{"formula": "AlCsHSb", "sg": "R3m", "xc": "PET-MAD-S 1.6 (machine-learned potential)", "formation enthalpy [eV per atom]": -0.47}
{"formula": "Ge₄HfNi₂Zr", "sg": "P4mm", "xc": "MACE-MPA-0 (machine-learned potential)", "second-order elastic constant C44 [GPa]": 91.01, "isotropic Poisson ratio (VRH)": 0.254, "speed of sound (longitudinal, polycrystalline) [km/s]": 4.981, "polycrystalline shear wave velocity [km/s]": 2.862, "θD^el [K]": 373.7}
{"formula": "CuNi₆Ta", "sg": "P6̄m2", "xc": "GGA-PBEsol", "volume [Å3/atom]": 11.3}
{"formula": "Hg₂SSe", "sg": "P6₃mc", "xc": "GGA-PBEsol", "K0 [GPa]": 55}
{"formula": "Sc2ZrIn", "sg": "P4/mmm", "case": "-1% biaxial strain in the (001) plane", "xc": "GGA-PBEsol", "N(E) within ~0.2 eV of EF [states/eV per atom]": 0.970, "mean carrier speed at the Fermi energy [10⁵ m/s]": 2.708, "elastic strain energy [meV per atom]": 1.111, "average in-plane stress (σxx + σyy)/2 (tensile > 0) [GPa]": -0.638}
{"formula": "LaNO₂Ti", "sg": "I2₁2₁2₁", "xc": "SCAN0", "calculated lowest direct bandgap [eV]": 3.227}
{"formula": "Ag2PbSeTe2", "sg": "Cmc21", "xc": "HISS", "remark": "doubtful", "calculated lowest direct bandgap [eV]": 0.290}
{"formula": "scheelite-type YVO4", "sg": "I41/a", "case": "-2% biaxial strain in the (100) plane", "expt.": "unstrained YVO4 (I41/amd): volume 13.28 Å³/atom (diffraction)", "xc": "r²SCAN", "volume [Å3/atom]": 11.6}
{"formula": "AgCuAl2S4", "sg": "I-42m", "xc": "r2SCAN+D3(BJ)", "formation enthalpy [eV per atom]": -0.95}
{"formula": "MgS₂SeZn₂", "sg": "P3m1", "xc": "PET-OMat-S (machine-learned potential)", "lowest Γ-point phonon frequency excluding acoustic modes (imaginary reported as negative) [cm-1]": 52.53, "lattice thermal conductivity at 300 K, averaged over x, y and z [W/m·K]": 12.12, "in-plane (⊥ c) lattice thermal conductivity at 300 K [W/m·K]": 13.48, "c-axis lattice thermal conductivity at 300 K [W/m·K]": 9.379, "κl,avg (300 K, no isotope scattering) [W/m·K]": 12.68}
{"formula": "Al₃AsNP", "sg": "Imm2", "case": "at p = 5 GPa", "xc": "r²SCAN", "lowest Γ-point phonon frequency excluding acoustic modes (imaginary reported as negative) [cm-1]": 104.8, "lattice thermal conductivity at 300 K, averaged over x, y and z [W/m·K]": 29.39, "κl,avg (300 K, no isotope scattering) [W/m·K]": 29.39}
{"formula": "Ag₂CsFrTe₂", "sg": "P3̄m1", "xc": "HSE", "formation enthalpy [eV per atom]": -0.76}
{"formula": "Ge₂Ni₂PdRh", "sg": "P4mm", "xc": "HSE", "calculated band gap Eg [eV]": 0.00}
{"formula": "Sr2Cu2In", "sg": "Immm", "xc": "PET-OMat-S (machine-learned potential)", "Voigt–Reuss–Hill shear modulus [GPa]": 17.24, "Young's modulus E in the Hill approximation [GPa]": 44.46, "isotropic Poisson ratio (VRH)": 0.290, "speed of sound (longitudinal, polycrystalline) [km/s]": 3.306, "polycrystalline shear wave velocity [km/s]": 1.799, "θD^el [K]": 201.7}
{"formula": "Mn₂Se₄Si", "sg": "Cmmm", "xc": "r2SCAN+rVV10", "N(E) within ~0.2 eV of EF [states/eV per atom]": 0.074, "maximum local spin moment [μ_B]": 4.350}
{"formula": "AlB2", "sg": "P6/mmm", "case": "+1% uniaxial strain along [0001]", "xc": "rSCAN", "N(E) within ~0.2 eV of EF [states/eV per atom]": 0.118}